First-principles data

An Al-on-Zn substitution in ZnK4AsP (R3m, rhombohedral) (1 of 4 replaced) was studied in HSE06, where its theoretical maximum gap around the Fermi energy equals 0.865 eV, its theoretical gap between the highest occupied and lowest unoccupied levels equals 0.000 eV and its maximum site-projected spin moment equals 0.024 μ_B.

P substituting for As (next to 4 Cu and 5 Mn) in Mn3CuAs2 (P4mm) (25% P) was studied in PBEsol, where its cell parameter a equals 3.630 Å, its lattice parameter c equals 5.893 Å, its average distance from the dopant site to its 9 nearest neighbors equals 2.448 Å and its per-atom volume change ΔV/V0 equals -2.511 %.

Within SevenNet-0 (machine-learned potential), ZnPt3S4O2 (Amm2, orthorhombic) is found to have an E_f of -0.3 eV atom⁻¹.

Within r2SCAN, SnSi4C3Ge2 (P3m1, trigonal) is found to have a density of states N(E) averaged over approximately EF ± 0.4 eV of 0.115 states/eV per atom.

Within SevenNet-l3i5 (machine-learned potential), a neutral Al-on-In antisite in Sc3InAl2Sb6 (P4mm) (48-atom cell, from the pure elements) is found to have an energy of formation of -0.1 eV.

Within PBE+D3, the (010) facet of AlB3N2P2 (Cm, monoclinic) (d_slab = 7.6 Å) (remark: doubtful: it includes the strain energy of another functional's geometry) is found to have a surface energy of 0.9 J/m^2.

FeCo (Cmmm, orthorhombic) was studied in PBE, where its average volume per atom equals 12 Å³/atom. Measurements on FeCo (Pm-3m) find a volume of 11.66 Å³/atom (diffraction).

In3P2As (I-4m2, tetragonal) was studied in PBEsol, where its G_VRH equals 30.69 GPa, its Hill Young's modulus EH equals 79.41 GPa, its elastic stiffness constant C11 equals 112.2 GPa, its elastic stiffness constant C12 equals 29.58 GPa and its elastic stiffness constant C13 equals 50.81 GPa.

Within r2SCAN, the (010) facet of VTi2Zr3C6 (C2/m, monoclinic) (d_slab = 14.3 Å) is found to have a density of states N(E) averaged over approximately EF ± 0.2 eV of 0.282 states/eV per atom.

The (100) surface of CoAl (Pmmn) (8.0 Å film) was studied in PBE, where its theoretical energy band gap equals 0.0 eV. In experiments on bulk CoAl (Pm-3m), the band gap is 0 eV (metallic, no gap).

Within PBE, alpha-WP2 is found to have a density of states N(E) averaged over approximately EF ± 0.2 eV of 0.266 states/eV per atom.

Within PBE+D3(BJ), a neutral Te vacancy in In2Ga2Se3Te (P3m1) (32-atom cell) is found to have an average outward relaxation of the first-neighbor shell around the defect of -0.353 Å and a largest atomic shift in the host crystal of 0.372 Å.